Calculated properties

Calculations on YAlGa2N4 [I-4] with GGA-PBEsol yield a directionally averaged hole effective mass (harmonic mean) of 1.734 mₑ.
Calculations on LaAgPbSb [P4/nmm] (+4.5% biaxial strain parallel to (110)) with GGA-PBE yield a V/N of 29 A^3/atom.
Calculations on ordered Hf0.75Ti0.25N [Pmm2] (-2.25% uniaxial strain parallel to [001]) with PET-OMat-S (machine-learned potential) yield a V/N of 11 A^3/atom.
With r²SCAN, we obtain for ordered GaP0.25As0.5Sb0.25 [Cm] a formation energy from the elements of -0.4 eV/atom.
Calculations on ordered Cd0.75Hg0.25S0.5Se0.5 [Pmm2] (+0.75% biaxial strain parallel to (100)) with mBJ+SOC yield a directionally averaged hole effective mass (harmonic mean) of 0.428 mₑ.
With PBE+D3(BJ), we obtain for SbGaSe2Te [Cm] (+1.2% uniaxial strain parallel to [001]) a V/N of 25 A^3/atom.
With GGA-PBEsol, we obtain for HfV [P-6m2] a N(E) within ~0.2 eV of EF of 1.412 states/eV per atom, a mean Fermi speed of 2.388 10⁵ m/s, an electron spin polarization in an energy window around EF of 45.88 % and a max. atomic spin moment ms of 0.958 μ_B.
With GGA-PBEsol, we obtain for HfSi7C8 [P3m1] a CBM effective mass of 1.18 mₑ.
Calculations on GeC (germanium carbide) [P-6m2] with r²SCAN yield a N(E) within ~0.2 eV of EF of 0.356 states/eV per atom, a mean Fermi speed of 10.48 10⁵ m/s and an energy relative to the Pm phase of 877.7 meV atom⁻¹.
With r²SCAN, we obtain for ordered GeSe0.25Te0.75 [C2/m] (under 8 GPa pressure) a longest Se–neighbour distance in the first coordination sphere of 2.757 Å and a ΔV/V of -11.02 %.
Calculations on h-BN [P63/mmc] (+1.6% uniaxial strain along [1-100]) with rev-vdW-DF2 yield a V/N of 9 A^3/atom. Measurements on unstrained BN (P63/mmc) find a volume of 9.04 Å³/atom (diffraction).
With GGA-PBE, we obtain for δ-tungsten mononitride [P-6m2] a V/N of 10 A^3/atom. When it is measured, the volume is 10.23 Å³/atom (diffraction).
Calculations on HfGeO4 [P-421m] (+2.4% biaxial strain in the (001) plane) with GGA-PBEsol yield an a-axis lattice constant of 4.725 Å, a lattice parameter c of 6.042 Å, a density of 7.758 g/cm^3, an average nearest-neighbor distance of 1.937 Å, a shortest center-to-vertex distance in the Hf coordination polyhedron of 2.048 Å and a longest Hf–neighbour distance in the first coordination sphere of 2.092 Å.
With PBE+U, we obtain for Ca3CdCrO6 [R-3c] a max. atomic spin moment ms of 2.000 μ_B.
With r²SCAN, we obtain for ordered Cd0.4Zn0.6Se0.4Te0.6 [Cm] a formation energy from the elements of -0.6 eV/atom.
With GGA-PBEsol, we obtain for wurtzite magnesia [P63mc] (-1.5% biaxial strain parallel to (11-20)) a calculated smallest direct gap of 3.370 eV. Experiment gives unstrained MgO (cubic, Fm-3m) a band gap of 7.5 eV.